Simulation summary

When trigonal HfMoCN (P3m1) (-3% biaxial strain in the (0001) plane) is calculated with PBEsol, the atomic volume is 10.4 A^3/atom.
We ran LDA on InBSF4 (F-43m) and found that its atomic volume is 11.7 A^3/atom.
When tetragonal barium yttrium iron oxide Ba2YFe3O8 (P4/mmm) is calculated with PBE+U, the atomic volume is 13.3 A^3/atom.
We ran revTPSS on GeSiO4 (Ima2) (at 3 GPa) and found that its atomic volume is 16.1 A^3/atom.
We ran PBEsol on monoclinic SnSiO4 (P2) (+2.4% biaxial strain in the (010) plane) and found that its atomic volume is 14.3 A^3/atom.
Experiment gives TaRh3 (Pm-3m) a volume of 14.38 Å³/atom (diffraction). We ran vdW-DF-cx on L12 TaRh3 and found that its atomic volume is 14.4 A^3/atom.
When tetragonal barium titanium lead oxide Ba2TiPbO6 (P4/mmm) is calculated with SevenNet-0 (machine-learned potential), the atomic volume is 14.8 A^3/atom.
When orthorhombic tetraindium triselenide (In4Se3) (Pnnm) is calculated with PET-OMAD-S (machine-learned potential), the atomic volume is 27.0 A^3/atom.
We ran Stillinger-Weber (force field) on trigonal cadmium zinc sulfide CdZn2S3 (P3m1) (+1.6% biaxial strain in the (0001) plane) and found that its atomic volume is 21.7 A^3/atom.
When monoclinic SnGeSSe3 (Pm) is calculated with PBE+D3(BJ), the atomic volume is 23.0 A^3/atom.
We ran PET-OMat-S (machine-learned potential) on cubic HfZr intermetallic (Pm-3m) and found that its atomic volume is 22.5 A^3/atom.
We ran rVV10 on hexagonal SnSTe (P-6m2) and found that its atomic volume is 28.0 A^3/atom.
When cubic copper aluminum selenide CuAl5Se8 (F-43m) is calculated with LDA, the atomic volume is 20.2 A^3/atom.
When monoclinic Hg3S2Te (C2) (+1.2% biaxial strain in the (100) plane) is calculated with PBE+D3, the atomic volume is 27.1 A^3/atom.
As measured, AcBr3 (P63/m) has a volume of 33.06 Å³/atom (diffraction). We ran r²SCAN on hexagonal actinium tribromide (AcBr3) (P6_3/m) and found that its atomic volume is 34.3 A^3/atom.
We ran PBE+D3(BJ) on orthorhombic In2B4N3P3 (Amm2) and found that its atomic volume is 15.1 A^3/atom.
When rhombohedral zinc cadmium tin oxide ZnCdSn2O6 (R3) (+2.4% uniaxial strain along [0001]) is calculated with PBE, the atomic volume is 12.9 A^3/atom.
We ran CHGNet 0.3.0 (machine-learned potential) on cubic yttrium monoxide (YO) (F-43m) and found that its atomic volume is 18.1 A^3/atom.
Experimentally, unstrained NbS (P63/mmc) has a volume of 15.42 Å³/atom (diffraction). We ran PBEsol on NiAs-type niobium monosulfide (+2% biaxial strain in the (0001) plane) and found that its atomic volume is 15.5 A^3/atom.
When trigonal scandium yttrium aluminum oxide ScYAl2O6 (P-3m1) (at 10 GPa) is calculated with MACE-MPA-0 (machine-learned potential), the atomic volume is 10.7 A^3/atom.
When rhombohedral LaIr3 intermetallic (R-3m) (+3% uniaxial strain along [1-100]) is calculated with PBEsol, the atomic volume is 18.3 A^3/atom.
When rhombohedral scandium aluminum nitride Sc4Al3N7 (R-3m) (-3% biaxial strain in the (0001) plane) is calculated with r²SCAN, the atomic volume is 9.6 A^3/atom.
When zinc-blende GaSb (F-43m) is calculated with PBE+D3(BJ), the atomic volume is 29.2 A^3/atom.
When unstrained Hg2GeSe4 (I-4) is measured, the volume is 25.87 Å³/atom (150 K, diffraction). We ran CHGNet 0.3.0+D3(BJ) (machine-learned potential) on tetragonal Hg2GeSe4 (I-4) (+1% biaxial strain in the (100) plane) and found that its atomic volume is 26.6 A^3/atom.